1. ZrSiC₂ [R3m, No. 160], +1.5% (0001) biaxial strain: GGA-PBE lattice constant a 3.364 Å, lattice constant c 16.85 Å, density 4.324 g/cm³, mean distance to the nearest neighbour 1.991 Å, shortest distance from C to its first shell of neighbours 1.901 Å, longest distance from C to its first shell of neighbours 2.250 Å
2. K4SnS4 [P-43m]: GGA-PBE lattice constant a 6.579 Å, density 2.352 g/cm³, mean distance to the nearest neighbour 2.793 Å, shortest distance from Sn to its first shell of neighbours 2.433 Å, longest distance from Sn to its first shell of neighbours 2.433 Å
3. anti-Ruddlesden-Popper Ca₄Sb₂O, -2% (001) biaxial strain: GGA-PBEsol (remark: without LO-TO splitting) top optical phonon 393 cm⁻¹
4. rock-salt CaSe [Fm-3m, No. 225], +0.75% strain applied along the [110] axis: GW (G0W0 from PBE) computed band gap 3.71 eV [experiment: unstrained CaSe (Fm-3m): band gap 3.85 eV]
5. ordered InSb₀.₂₅P₀.₇₅ [P-43m, No. 215]: GGA-PBE (remark: doubtful) lowest optical phonon at the zone centre (negative if imaginary) 62.91 cm⁻¹
6. TaSSe, sheet: GGA-PBE density of states within about 0.2 eV of the Fermi level 0.569 states/eV per atom, mean in-plane Young's modulus of the sheet 83.67 N/m
7. ZrMoN₂ [P-6, No. 174]: SevenNet-l3i5 (machine-learned potential) (remark: without LO-TO splitting) top optical phonon 652 cm⁻¹
8. Si₂CGe [Cm, No. 8]: r²SCAN volume 14.9 Å³ per atom
9. ZnCo [Pm-3m, No. 221]: DFT-LDA net moment 0.28 μB per atom
10. GaAlAsSb [Pmm2]: HSE06@PBE (remark: doubtful: the step to a band edge, which was taken from another method's bands, may not hold here) computed smallest direct gap 0.911 eV
11. AlGa3O6 [Cm]: HSEsol computed smallest direct gap 4.316 eV [experiment: Al0.5Ga1.5O3 (alloy, monoclinic beta, C2/m): band gap 5.15 eV (film, XPS energy loss onset)]
12. V₂CSi [Pmmn, No. 59], under an applied pressure of 3 GPa: r²SCAN volume 11.6 Å³ per atom
13. ordered Zr₀.₅Ti₀.₅O₂ [P-4m2, No. 115]: PET-MAD-S 1.6 (machine-learned potential) volume 10.6 Å³ per atom
14. GaAlPSb [Pmm2]: GGA-PBEsol (remark: doubtful: the gap is so narrow that the bands may be inverted) mean electron mass 0.15 electron masses
15. cubic SrSnO₃ [Pm-3m, No. 221]: SCAN volume 13.4 Å³ per atom [experiment: SrSnO3 (Pnma): volume 13.07 Å³/atom (diffraction)]
16. B₃AsSb₂ [P3m1, No. 156]: BLYP+D3 energy of formation 0.26 eV per atom